DFT results

At the GGA-PBEsol level, GdFeC2(010) surface [Amm2] (13.5-Å-thick slab) (remark: doubtful) shows a net magnetic moment μ of 1.83 μB per atom.

At the PBEsol+U level, Rb2NaCuF6 [Fm-3m] shows a net magnetic moment μ of 0.20 μB per atom.

At the BEEF-vdW level, Fe3PtPd2(110) surface [Pmmm] (8.7-Å-thick slab) shows a net magnetic moment μ of 1.67 μB per atom.

According to LDA, CsCo2S2(100) surface [I4/mmm] (7.4-Å-thick slab) has a net magnetic moment μ of 0.00 μB per atom.

At the HSE level, the (001) surface of Fe2GeO5 [Cmcm] (4.7 Å film) shows a net magnetic moment μ of 1.00 μB per atom.

According to GGA-PBEsol, K2AgVCl6(10-10) surface [P-3m1] (11.9-Å-thick slab) has a net magnetic moment μ of 0.20 μB per atom.

At the HSE level, CrPt [P4/mmm] (remark: not the ground state) shows a net magnetic moment μ of 1.59 μB per atom.

According to HISS, thallium nickelate [Pnma] has a net magnetic moment μ of 0.20 μB per atom.

According to GGA-PBEsol, ZrNbMn2 [Fm-3m] has a net magnetic moment μ of 0.10 μB per atom.

According to r²SCAN, BaCo6As4(101) surface [I4/mmm] (3.7-Å-thick slab) has a net magnetic moment μ of 0.82 μB per atom.

At the r²SCAN level, Y6FeSn2 [P-62m] shows a net magnetic moment μ of 0.12 μB per atom.

At the GGA-PBEsol level, Fe2Pt2PdNi2(001) surface [C2/m] (11.7-Å-thick slab) shows a net magnetic moment μ of 1.22 μB per atom.

At the GGA-PBEsol level, Ba2MnCrP4O14 [P1] shows a net magnetic moment μ of 0.41 μB per atom.

According to GGA-PBEsol, a film with its surfaces parallel to the (100) planes of CaFe2SiP (roughly 8 Å in thickness, outermost Ca sites occupied by Ba) has a net magnetic moment μ of 0.33 μB per atom.

According to r2SCAN+SOC, PbFCl-type dysprosium oxychloride has a net magnetic moment μ of 1.65 μB per atom. When it is measured, the saturation moment per atom is 3.067 μB (tetragonal PbFCl-type, single crystal, in a saturating field, along a, 2 K, magnetometry).

At the GGA-PBEsol level, CrMn2C(110) surface [Cmcm] (12.6-Å-thick slab) (remark: doubtful) shows a net magnetic moment μ of 0.31 μB per atom.

According to GGA-PBEsol, the (010) surface of CoNiCu4 [Cm] (6.1 Å film) has a net magnetic moment μ of 0.35 μB per atom.

According to LDA, LiFeN(100) surface [Pmn21] (7.1-Å-thick slab) has a net magnetic moment μ of 0.21 μB per atom.

At the PBEsol+SOC level, Fe7InCN [F-43m] shows a net magnetic moment μ of 1.51 μB per atom.

According to BEEF-vdW, Fe2Co5Ni2Si [P4/mmm] has a net magnetic moment μ of 1.21 μB per atom.

According to GGA-PBEsol, a (0001) film of RuIr2Co2 (about 10 Å thick (on the ordered crystal's own axes), with Rh for the outermost Ir) (remark: doubtful) has a net magnetic moment μ of 0.84 μB per atom.

At the r²SCAN level, Co2NiCu2 [I4mm] shows a net magnetic moment μ of 0.84 μB per atom.

According to HSE, Ru4FeGa5(110) surface [P4/mmm] (6.3-Å-thick slab) has a net magnetic moment μ of 0.41 μB per atom.

At the r²SCAN level, Sr2IrNiO6 [I4/m] (remark: doubtful) shows a net magnetic moment μ of 0.50 μB per atom.

According to r2SCAN+rVV10, LaCrS3 [Pnma] has a net magnetic moment μ of 0.60 μB per atom.

At the HISS level, RhAg2F8(100) surface [C2/m] (9.6-Å-thick slab) shows a net magnetic moment μ of 0.27 μB per atom.

According to r²SCAN, Mn2Ge [I4/mmm] has a net magnetic moment μ of 2.32 μB per atom.

At the GGA-PBEsol level, BaMnP [P4/nmm] shows a net magnetic moment μ of 0.52 μB per atom.

According to r²SCAN, NaCrSe2(11-20) surface [R3m] (3.7-Å-thick slab) has a net magnetic moment μ of 0.75 μB per atom.

At the GGA-PBEsol level, a (001) film of Fe4Al3 (about 10 Å thick ({100} on the underlying cubic axes), with In for the outermost Al) shows a net magnetic moment μ of 1.19 μB per atom.

According to HISS, Sr2GdO4(100) surface [Pbam] (6.1-Å-thick slab) has a net magnetic moment μ of 0.86 μB per atom.

At the GGA-PBEsol level, Ni7Cu3 [C2/m] shows a net magnetic moment μ of 0.31 μB per atom. In experiments on Cu0.3Ni0.7 (alloy), the saturation moment per atom is 0.17 μB (150 K, 23.4 nm thick film, at 4.5 kOe, polarized neutron reflectometry).